tetragonal As₂BaCuNi in I4̄m2 by PBEsol => volume per atom 20.1 Å³/atom
orthorhombic AlAs₂Ga₂P in Imm2, -1% biaxial strain in the (001) plane by mBJ (remark: doubtful) => average electron effective mass 0.36 m₀
hexagonal CrP in P6₃/mmc by MACE-MPA-0 (machine-learned potential) => volume per atom 15.5 Å³/atom [measured: CrP (Pnma): volume 12.47 Å³/atom (diffraction)]
monoclinic CoRhRu₂ in P2/m, +3.38% shear strain between [100] and [010] by LDA => average DOS within approximately ±0.2 eV of the Fermi level 1.135 states/eV per atom, mean Fermi velocity ⟨vF⟩ 4.590 10⁵ m/s, total energy per atom referenced to zero strain 9.442 meV atom⁻¹, shear stress component 7.212 GPa
monoclinic As₂In₄NP in Cm by PBE => mass density 5.447 g/cc, nearest-neighbor distance averaged over all atoms 2.416 angstrom, unit cell dimension a 13.52 angstrom, unit cell dimension b 8.203 angstrom, c lattice constant 9.843 angstrom, β (conventional cell) 133.1 deg
zinc-blende GaN in F4̄3m by PBE+D3(BJ)-ATM => mean electronic dielectric constant ε∞ 6.022 [measured: electronic permittivity 5.35 (zinc blende, single crystal, 300 K)]
Bi2O2Se in I4/mmm by r2SCAN (remark: doubtful: it includes the strain energy of another functional's geometry) => formation energy per atom -1.10 eV/atom [measured: formation enthalpy -437.7 kJ/mol (298 K, temperature dependence of measured decomposition pressure)]
alpha-MnS, at 3 GPa by LDA (remark: not the ground state) => average DOS within approximately ±0.2 eV of the Fermi level 0.709 states/eV per atom, mean Fermi velocity ⟨vF⟩ 5.323 10⁵ m/s, near-EF spin polarization -25.00 %, maximum spin magnetic moment on a single atom 3.723 μ_B [measured: MnS (α, Fm-3m) at ambient pressure: ordered moment 5 μB (for Mn, 4.2 K)]
Ge₄STe₃, ultrathin sheet, +2.4% biaxial strain in its plane by PBE+rVV10L => total energy per atom referenced to zero strain 7.744 meV atom⁻¹, avg. in-plane σ2D (tension > 0) 1.095 N/m
cubic NiSi₂ in Fm3̄m by BLYP => average DOS within approximately ±0.2 eV of the Fermi level 0.322 states/eV per atom, mean Fermi velocity ⟨vF⟩ 7.387 10⁵ m/s
FePS₃, ultrathin sheet by PBEsol (remark: doubtful) => magnetic moment 0.60 Bohr magnetons per atom
orthorhombic F₄FeMn in Cmmm by LDA => calculated E_gap 0.00 eV
ZrHfGe2Si2 in C2 by PBEsol => volume per atom 16.7 Å³/atom
orthorhombic Al₂CO in Ima2 by HSEsol (remark: doubtful: it includes the strain energy of another functional's geometry) => ΔE relative to the R3m configuration -75.55 meV atom⁻¹
monoclinic O₄RuTa in P2₁/c by PBE => volume per atom 10.4 Å³/atom
orthorhombic CoFe₂Pt in Amm2 by MACE-MPA-0 (machine-learned potential) (remark: without LO-TO splitting) => highest optical phonon frequency at Γ 240 cm^-1
rhombohedral InN₂Y in R3̄m by TPSS => average electron effective mass 0.17 m₀
Sn4Ge3Si5 in Cm, at 4 GPa by PET-MAD-S 1.6 (machine-learned potential) => volume per atom 25.3 Å³/atom
tetragonal AgAlPtRu₂ in I4mm, +4.5% uniaxial strain along [110], other dimensions held by WC => average DOS within approximately ±0.2 eV of the Fermi level 1.220 states/eV per atom, uniaxial normal stress (compression negative) 12.62 GPa
Ga4TeSeS2 in P3m1, -3% biaxial strain in the (0001) plane by PBE+D3(BJ) (remark: without LO-TO splitting) => highest optical phonon frequency at Γ 350 cm^-1
D03 LaMg₃ by vdW-DF-cx => volume per atom 26.1 Å³/atom [measured: volume 26.16 Å³/atom (diffraction)]
hexagonal I₂P₂SbTa in P6̄m2, at 0.5 GPa by LDA => average DOS within approximately ±0.2 eV of the Fermi level 0.418 states/eV per atom
L12 AuNi₃ by WC (remark: doubtful: the pseudopotential, basis or grid may have caused an error) => lowest q = 0 optical phonon frequency ν_opt (minus sign if imaginary) 75.35 cm^-1
orthorhombic Cu₅Mg₃ in C222, +2% uniaxial strain along [001], other dimensions held by EAM (force field) => total energy per atom referenced to zero strain 2.436 meV atom⁻¹, uniaxial normal stress (compression negative) 2.339 GPa